formula  space group  system  observed  method  average volume per atom [Å^3/atom]
trigonal CoAg2Al  P3m1, #156  -0.75% uniaxial strain along [11-20]  -  PET-OMat-S (machine-learned potential)  15.3
trigonal Hf2WMo3N6  P3m1, #156  -0.8% uniaxial strain along [0001]  -  DFT-PBEsol  10.4
rhombohedral LiPtF6  R-3, #148  -0.75% biaxial strain in the (0001) plane  -  DFT-PBE  12.7
orthorhombic Pb4Zn2Se4TeS  Amm2, #38  -  -  MACE-MPA-0 (machine-learned potential)  29.2
monoclinic Pt2AuAg  P2/m, #10  -0.75% biaxial strain in the (001) plane  -  DFT-PBEsol  15.6
monoclinic AlGaHfMoO8  Cm, #8  +1.2% biaxial strain in the (010) plane  -  DFT-PBEsol  12.4
TiSiO4  I-4  +0.5% biaxial strain in the (110) plane  -  DFT-PBE  21.0
hexagonal WPtS4  P-6m2, #187  -  -  DFT (LDA)  17.8
hexagonal La5Sn3  P63/mcm, #193  +2% biaxial strain in the (10-10) plane  -  MACE-MPA-0 (machine-learned potential)  34.6
orthorhombic Ga2PAs  Ima2, #46  -  -  PET-OMat-S (machine-learned potential)  22.3
cubic LuNiCd3  Pm-3m, #221  -  -  DFT-PBE  20.2
tetragonal Hf2Zr3O10  I4/mmm, #139  -1% biaxial strain in the (001) plane  -  DFT-PBE  10.9
Mg2CdZn3Se6  P3m1  -1% biaxial strain in the (11-20) plane  -  WC  24.9
hexagonal RbFeCl3  P63/mmc, #194  -  -  DFT-PBEsol  24.2
tetragonal KSrHfBiO6  P4/nmm, #129  -  -  SevenNet-0 (machine-learned potential)  14.8
fluorite HfO2  -  at 12 GPa  HfO2 (Fm-3m) at ambient pressure: volume = 11.15 Å³/atom (diffraction)  DFT-PBEsol  10.1
hexagonal close-packed Mg  -  -  volume = 23.24 Å³/atom (diffraction)  MEAM (force field)  23.2
Sr2SnZrO6  P4/mmm  -  -  DFT-PBE  14.2
hexagonal Mo3AlC2  P63/mmc, #194  -1.2% biaxial strain in the (0001) plane  -  DFT-PBEsol  12.1
Sr2SnNbO6  P4/mmm  -  -  BLYP  15.3
zinc-blende SiC  -  -  volume = 10.35 Å³/atom (diffraction)  DFT-PBE  10.5
rhombohedral VNb3N4  R-3m, #166  at 4 GPa  -  PET-MAD-S 1.6 (machine-learned potential)  10.1
monoclinic Co2Ni2GeSi3  Pm, #6  -1% biaxial strain in the (001) plane  -  PET-OMat-S (machine-learned potential)  12.2
monoclinic Li2CuTeS3I  Cm, #8  -  -  PET-OMat-S (machine-learned potential)  24.1
trigonal CuZn2Te3  P3m1, #156  at 2 GPa  -  PET-MAD-S 1.6 (machine-learned potential)  26.3
La2TiNiO6  P4/mmm  -  -  DFT-PBEsol  11.5
tetragonal VTiCN  P4/mmm, #123  +1% uniaxial strain along [001]  -  DFT-PBEsol  9.2
zinc-blende MgO  -  -  MgO (Fm-3m): volume = 9.35 Å³/atom (300 K, diffraction)  MACE-MPA-0 (machine-learned potential)  12.2
monoclinic Mo3ReS4Te4  Pm, #6  at 1 GPa  -  r2SCAN+D3(BJ)  20.9
orthorhombic InGa2AlSb4  Pmm2, #25  -  -  DFT-PBEsol  30.1
fergusonite LaNbO4  C2/c  -  volume = 13.95 Å³/atom (diffraction)  DFT-PBEsol  13.6
tetragonal GeSc2Se2Te2  I-4m2, #119  -  -  DFT-PBEsol  25.2